Simulation summary

| formula | symmetry | system | observed | functional | remark | result |
|---|---|---|---|---|---|---|
| TiRh3 | Pm-3m | -1.5% uniaxial strain along [111] | unstrained TiRh3 (Pm-3m): volume = 13.96 Å³/atom (diffraction) | GGA-PBEsol | - | mean atomic volume 13.6 Å3/atom |
| Ca3Fe2O5 | Immm | - | - | LDA+SOC | - | magnetization M 0.55 Bohr magnetons per atom |
| GaAlNP | R3m | +0.5% equibiaxial strain in (0001) | - | TM | - | E_strain 0.416 meV/atom; mean in-plane normal stress in the tension-positive convention 1.090 GPa |
| In3BP4 | Amm2 | - | - | SG4 | - | E_form 0.06 eV atom⁻¹ |
| CaAl2S4 | R-3m | - | - | DFT-LDA | without LO-TO splitting | maximum zone-center phonon frequency (no LO-TO splitting) 591 1/cm |
| BaAgZnAs2 (barium silver zinc arsenide) | I-4m2 | - | - | r²SCAN | - | c-axis resistivity scaling figure of merit (ρ0λ) 20.35 10⁻¹⁶ Ω m² |
| CdSb2 (cadmium antimonide) | Pna2_1 | - | - | r²SCAN | - | computed smallest direct gap 0.908 eV |
| ordered NbGa0.5Al1.5 | R-3m | at 9 GPa | - | GGA-PBEsol | without LO-TO splitting | maximum zone-center phonon frequency (no LO-TO splitting) 585 1/cm |